1. In2GaAs3 (P3m1, #156): GGA-PBE (remark: doubtful: it includes the strain energy of another functional's geometry) ΔH_f -0.25 eV/atom
2. L10 CuNi (P4/mmm): r2SCAN+rVV10 (remark: doubtful) N(E) within ~0.4 eV of E_F 1.051 states/eV per atom
3. Bi2TeSe2 (C2/m, #12), ultrathin sheet, 1 layer thick: PET-MAD-S 1.6+D3(BJ) (machine-learned potential) cleaving energy 0.34 J/m^2
4. Na2Au (I4/mcm, #140), (101) facet, d_slab = 4.4 Å: GGA-PBEsol γ_surf 0.40 J/m^2
5. Hf2CSi (Pmc21): r²SCAN ΔH_f -0.42 eV/atom
6. CaBe2As2 (P-3m1), (11-20) surface, 7.7 Å film: WC ionization energy 4.12 eV
7. matlockite (PbFCl) (P4/nmm, #129), (100) facet, d_slab = 10.2 Å: HSE06@PBE electron affinity (EA) 2.57 eV
8. InAl2As2Sb (P3m1, #156): r2SCAN+rVV10 calculated energy gap between occupied and unoccupied states 0.175 eV
9. ReAg2Cl6 (R-3): rVV10 (remark: not the ground state) unit-cell parameter a 6.563 Å, length of lattice vector c 16.89 Å [observed: a = 6.573, c = 16.731 Å (293 K, diffraction)]
10. Ni3Ge2 (P-6m2, #187): PET-OMat-S (machine-learned potential) (remark: without LO-TO splitting) highest optical phonon frequency at Γ 328 1/cm
11. CuSn3O4 (Pmm2, #25), neutral vacancy on the oxygen sublattice (V_O) (next to 2 Cu and 2 Sn), pure-element reservoirs, 32-atom supercell: MACE-MPA-0 (machine-learned potential) (remark: doubtful: it includes the strain energy of another functional's geometry) ΔE_f 2.45 eV
12. LiCoAs (P4/nmm, #129), (001) facet, d_slab = 12.1 Å: DFT-LDA N(E) within ~0.2 eV of E_F 0.756 states/eV per atom